Computed values

| Formula | Space group | Case | Method | Remark | Result | lab value |
|---|---|---|---|---|---|---|
| ZrSiC2 | P63mc | - | PET-OMAD-S (machine-learned potential) | without LO-TO splitting | highest-frequency Γ mode without LO–TO splitting 813 1/cm | - |
| Ti₅CN₄ | C2/m, No. 12 | neutral V_Ti (next to 1 C and 5 N), 30-site supercell | r2SCAN | - | mean radial displacement of the defect's first coordination shell (positive outward) 0.082 Å; largest displacement of a host atom 0.116 Å | - |
| In₂CS | R3m, No. 160 | - | PBE | - | lattice parameter along the a axis 3.849 Å; lattice constant c 20.16 Å; density ρ 5.272 g/cm3; mean nearest-neighbour (NN) spacing 2.298 Å; shortest nearest-neighbor distance 2.177 Å | - |
| AuRu₇ | C2/c, No. 15 | middle dopant pair | PBEsol | - | minimum distance between the two gold atoms 3.777 Å | - |
| ordered AlTe₀.₂₅Se₀.₂₅S₀.₅ | P3m1, No. 156 | Si_Al (site 3 of 4), substitution level 1/16 | PBE+rVV10L | - | calculated energy gap between occupied and unoccupied states 0.000 eV | - |
| C14 Laves phase Os₂Lu | - | Ta_Lu, with 25% tantalum | PBE | - | average DOS within approximately ±0.4 eV of the Fermi level 0.902 states/eV per atom | - |
| ordered Ga₀.₅In₀.₅N | P3m1, No. 156 | neutral Inᵢ, 36-site supercell | r2SCAN | - | calculated maximum bandgap in the neighbourhood of the Fermi energy 0.481 eV; calculated energy gap between occupied and unoccupied states 0.000 eV | Ga0.5In0.5N (alloy, wurtzite, P63mc): band gap 1.75 eV (film, 295 K, optical absorption) |
| NbSi₃C₄ | P3m1, No. 156 | - | r2SCAN | - | average DOS within approximately ±0.4 eV of the Fermi level 0.288 states/eV per atom | - |
| SrSnO₃ (strontium stannate) | Imma, No. 74 | neutral V_Sn, 30-site supercell | PBEsol | - | total spin magnetic moment of the cell 4 μ_B; maximum local spin moment 0.440 μ_B | - |
| Ga₆N₅P | P3m1, No. 156 | C_N (site 2 of 5), substitution level 1/15 | PBEsol | - | average DOS within approximately ±0.4 eV of the Fermi level 0.037 states/eV per atom | - |
| eta-Sn₄Au | Ccce, No. 68 | (001) face, 6.6 Å slab | PW91 | - | calculated electronic band gap 0.0 eV | - |
| CdPbSe₂ | R3̄m, No. 166 | (112̄0) face, 8.3 Å slab | PW91 | doubtful: it includes the strain energy of another functional's geometry | surface energy σ 0.2 J/m^2 | - |
| rammelsbergite (NiAs2) | Pnnm | (100) surface, 11.7 Å film | r2SCAN | doubtful: it includes the strain energy of another functional's geometry | surface energy σ 1.3 J/m^2 | - |
| ZnSiN₂ (zinc silicon nitride) | P3m1, No. 156 | (112̄0) face, 7.6 Å slab | LDA | - | electron affinity χ 4.1 eV | - |
| TiSnSi2O8 | P3 | - | HSE06 | - | calculated electronic band gap 5.4 eV | - |
| WNbSi4 | I41/amd | (001) surface, 16.0 Å film | PBEsol | - | electron work function 4.3 eV | - |